Crystal & Symmetry & Case & Theory & Result & experiment \\
\hline
YI3 (yttrium iodide) & - & nanosheet & EV93 & electron affinity 3.3 eV & - \\
tetragonal LaMnNP & P4/nmm & (001) in-plane biaxial strain of -1.5% & DFT (PBEsol) & lattice constant a 3.709 Å; lattice constant c 8.267 Å; density 6.972 g/cm³; mean distance to the nearest neighbour 2.052 Å; shortest distance from La to its first shell of neighbours 2.503 Å; longest distance from La to its first shell of neighbours 2.633 Å & - \\
triclinic C14H14Cl2HgN2O & P-1 & - & HSE06+D3 & lattice constant a 7.994 Å; lattice constant b 9.243 Å; lattice constant c 10.43 Å; density 2.170 g/cm³; mean distance to the nearest neighbour 1.253 Å & a = 7.972, b = 9.355, c = 10.602 Å (single crystal, 293 K, single-crystal X-ray diffraction, on the paper's own axes) \\
cubic TaRu2In & Fm-3m & - & r2SCAN meta-GGA & calculated band gap 0.0 eV & - \\
triclinic ordered Ag2Si0.5Ge0.5S3 & P1 & uniaxial [100] strain of -1% & r2SCAN meta-GGA & lattice constant a 6.464 Å; lattice constant b 6.661 Å; lattice constant c 7.027 Å; density 4.647 g/cm³; mean distance to the nearest neighbour 2.267 Å; shortest distance from S to its first shell of neighbours 2.077 Å & - \\
monoclinic InGa3N3Sb & Cm & ε_biax = +2.4% in the (001) plane, all other strains zero & r2SCAN meta-GGA & mean distance to the nearest neighbour 2.041 Å; shortest distance from In to its first shell of neighbours 2.179 Å; longest distance from In to its first shell of neighbours 2.445 Å & - \\
orthorhombic C3H5N3O8 & Cmc2_1 & pressurized to 2 GPa & HISS & calculated smallest direct gap 6.488 eV & - \\
tetragonal Sr2OTe & P4/nmm & pressurized to 8 GPa & DFT-LDA & volume 23 Å³/atom & - \\